DFT results

DFT (r2SCAN) run on MnFeSi2 (P21), (20-1) surface finished: surface energy = 1.87 J/m²
hybrid DFT (HSE06) run on La₂Be₂SiO₇ (#15) finished: computed band gap = 5.93 eV
G0W0 with spin-orbit coupling run on RbTlNb₂Mo₂O₁₂ (#160) finished: computed band gap = 2.75 eV
DFT (r2SCAN) run on barium disilicide (#141) finished: volume = 25.8 Å³ per atom; vs expt.: BaSi2 (P-3m1): volume = 25.20 Å³/atom (diffraction)
r²SCANh run on ordered K₀.₈₇₅Na₀.₁₂₅NbO₂F₂ (#1) finished: computed band gap with spin-orbit coupling = 4.25 eV, density = 3.64 g/cm³, energy above competing phases = 0 meV/atom
Ziman's formula (on r²SCAN's electron-phonon coupling, with PBEsol's spin-orbit correction) run on Li₃BiTe (#139), spin-orbit: if heavy finished: rise of the phonon-limited resistivity with temperature at 300 K in r2SCAN, with any correction for spin-orbit coupling = 0.346 % per K
DFT (r2SCAN) run on Be₂GeS₄ (#111) finished: magnetic moment = 0.00 μB per atom
r²SCAN+rVV10 run on CaBi₂ (#65) finished: formation energy = -0.62 eV per atom
PBEsol, with HSE06's band energies run on 2H-MoSe2 (P63/mmc) finished: acoustic phonons' share of the electrons' resistance, to the nearest 5% = 15 %, momentum relaxation time of electrons = 53 fs, electron mobility from full matrix elements, along the best axis = 170 cm²/(V s), size of the Seebeck coefficient with 10¹⁸ electrons per cm³, by that model = 510 μV/K, electrons' density-of-states mass on HSE06's bands = 2.01 mₑ, electron mobility in the basal plane, where the crystal is tetragonal, trigonal or hexagonal = 150 cm²/(V s)
r²SCAN+rVV10 run on Se5S (C2) finished: bulk modulus = 20 GPa
DFT (r2SCAN) run on ordered CdGeAs₀.₅P₁.₅ (#17) finished: formation energy = -0.16 eV per atom
Eliashberg theory (on r²SCAN's linear response, with PBEsol's spin-orbit correction) run on YHfN₂ (#59), spin-orbit: if heavy finished: coherence length without defects in r2SCAN, with any correction for spin-orbit coupling = 296 nm, spread of the superconducting gap over the Fermi surface in r2SCAN, with any correction for spin-orbit coupling = 61 %, product of λ and the phonons' mean square energy in r2SCAN, with any correction for spin-orbit coupling = 879 meV²